DFT results

O2 Sn1 Zn1 (C2/m, No. 12); GGA-PBE; volume 14 Å³ per atom
TmZn (Pm-3m); PET-OMat-S (machine-learned potential); volume 22 Å³ per atom; vs experimental value: volume 21.70 Å³/atom (diffraction)
C2 Si1 Ti1 (R3m, No. 160), -1.6% uniaxial strain along [0001]; GGA-PBEsol; lowest optical phonon at the zone centre (negative if imaginary) 167.2 cm⁻¹
Ca1 O6 Sr1 Ta2 (P4/mmm, No. 123); GGA-PBE; calculated band gap 0.0 eV
S3 Se3 V1 Zr2 (P3m1, No. 156); PBE+D3(BJ); volume 21 Å³ per atom
Ni3Si (Pm-3m), on the lattice of Ni3Ge; LDA (remark: doubtful); density of states within about 0.2 eV of the Fermi level 0.464 states/eV per atom
delafossite PtCoO2; GGA-PBEsol; volume 10 Å³ per atom
TaGe2 (tantalum digermanide) (I4/mmm, No. 139), +2% uniaxial strain along [100]; PET-OMat-S (machine-learned potential) (remark: without LO-TO splitting); highest zone-center phonon 207 cm⁻¹
Cd1 Cs1 O6 P3 (R3, No. 146); mBJ; hole mass (harmonic mean over directions) 1.415 m_e
Cd1 Cu2 O4 Sn1 (C2/m, No. 12), +0.75% biaxial strain in the (001) plane; GGA-PBE; energy relative to the unstrained cell 0.867 meV/atom; mean in-plane stress, positive in tension 1.557 GPa
Ga4 N3 P1 (P-43m, No. 215); GGA-PBE; lattice constant a 4.801 Å; density 5.282 g/cm³; mean distance to the nearest neighbour 2.057 Å
S8 Sn1 Ti1 Zr2 (C2/m, No. 12); PET-MAD-S 1.6 (machine-learned potential); formation energy -1.4 eV per atom
MgO (Fm-3m), -1.5% biaxial strain in the (111) plane; GGA-PBE; energy relative to the unstrained cell 5.424 meV/atom; mean in-plane stress, positive in tension -6.065 GPa
Ag2 La2 Mn3 O10 (I4/mmm, No. 139); PBE+U; lattice constant a 3.818 Å; lattice constant c 28.36 Å
ordered Ga0.25In0.75N (P-43m, No. 215); GGA-PBEsol; density 6.785 g/cm³; mean distance to the nearest neighbour 2.042 Å; lattice constant a 4.864 Å; mean distance from the In site to its 4 nearest neighbours 2.154 Å
MgCd4Zn3O8 (Pm), +2.4% uniaxial strain along [001]; revTPSS (remark: doubtful: the gap is so narrow that the bands may be inverted); hole mass (harmonic mean over directions) 0.186 m_e
C2 Ge2 Si3 Sn1 (P3m1, No. 156); MACE-MPA-0 (machine-learned potential); shear modulus (Hill average) 18.83 GPa; Young's modulus (Hill average) 52.54 GPa; elastic constant C11 165.6 GPa; elastic constant C12 60.77 GPa; elastic constant C13 47.68 GPa; elastic constant C33 121.0 GPa
chalcopyrite zinc tin antimonide; MACE-MPA-0 (machine-learned potential) (remark: without LO-TO splitting); highest zone-center phonon 186 cm⁻¹
Bi1 Ge1 Sb1 Te4 (I-4m2, No. 119); WC; volume 32 Å³ per atom
BiAs (bismuth arsenide) (F-43m, No. 216); GGA-PBEsol; density of states within about 0.2 eV of the Fermi level 0.467 states/eV per atom; energy relative to the R3m structure 316.7 meV/atom
WMo2ReS8 (Pmm2), +2.4% uniaxial strain along [010], other dimensions held; GFN1-xTB (tight binding) (remark: doubtful: it relaxed to a cell whose proportions differ from the given one's by over 8%); density of states within about 0.4 eV of the Fermi level 0.213 states/eV per atom; energy relative to the unstrained cell 2.188 meV/atom; uniaxial stress, positive in tension 1.562 GPa
LaAgW2O8 (silver lanthanum double tungstate) (C2/m, No. 12), -3% biaxial strain in the (001) plane, other dimensions held; GGA-PBEsol; mean distance to the nearest neighbour 1.910 Å; shortest distance from O to its first shell of neighbours 1.774 Å; longest distance from O to its first shell of neighbours 2.096 Å
Ru2 Si2 Sr1 Zr1 (P4mm, No. 99); GGA-PBE; density 5.848 g/cm³; mean distance to the nearest neighbour 2.615 Å; lattice constant a 4.155 Å; lattice constant c 7.189 Å; mean distance from the Zr site to its 9 nearest neighbours 2.894 Å
Al1 B3 N3 P1 (Cm, No. 8), -0.5% uniaxial strain along [001]; PET-OMat-S (machine-learned potential); volume 9 Å³ per atom